AgO4Y2 [I4/mmm]; PBE+U (remark: doubtful); density of states within about 0.2 eV of the Fermi energy 0.074 states/eV per atom
niobium nitride [Fm-3m]; LDA; density of states within about 0.2 eV of the Fermi energy 0.442 states/eV per atom; ⟨v_F⟩ 8.756 10⁵ m/s; G_Hill 148.6 GPa; polycrystalline Young's modulus (Hill) 389.8 GPa; C11 751.4 GPa; C12 140.4 GPa; vs experimental value: shear modulus 165 GPa (Voigt average of elastic constants measured by neutron scattering), Young's modulus 400 GPa (sound velocity), C11 608 GPa (295 K, neutron scattering), C12 134 GPa (295 K, neutron scattering)
Zr2HfSe6 [I4/mmm], at 6 GPa; PBEsol; density of states within about 0.2 eV of the Fermi energy 0.533 states/eV per atom
TiHfSi [P63/mmc], +2.4% biaxial strain in the (0001) plane, other dimensions held; r²SCAN (remark: doubtful); density of states within about 0.2 eV of the Fermi energy 0.317 states/eV per atom
AuGaOSe [Pmm2], under 2 GPa pressure; PBE+D3(BJ); density of states within about 0.2 eV of the Fermi energy 0.402 states/eV per atom
Mg2ScSbO2 [I4/mmm], at 4 GPa; PBE; density of states within about 0.2 eV of the Fermi energy 0.024 states/eV per atom
Ta2Zr [I4/mmm]; PBEsol; density of states within about 0.2 eV of the Fermi energy 1.281 states/eV per atom
Ru9Rh [P-6m2]; PBEsol; density of states within about 0.2 eV of the Fermi energy 0.829 states/eV per atom
AgAl3 [C2/m], -0.8% (001) biaxial strain; PBEsol (remark: doubtful: the k-mesh, or the interpolation on it, may be too coarse); density of states within about 0.2 eV of the Fermi energy 0.328 states/eV per atom
BaBrNNa2 [P4/mmm]; PBEsol; density of states within about 0.2 eV of the Fermi energy 0.325 states/eV per atom
gold monoselenide [P63/mmc]; PBE+D3(BJ); density of states within about 0.2 eV of the Fermi energy 0.652 states/eV per atom; energy relative to the C2/m (form 1) phase 188.7 meV/atom
PbS2V [P63/mmc], in the unit cell of TaPbS2; AM05 (remark: doubtful); density of states within about 0.2 eV of the Fermi energy 0.455 states/eV per atom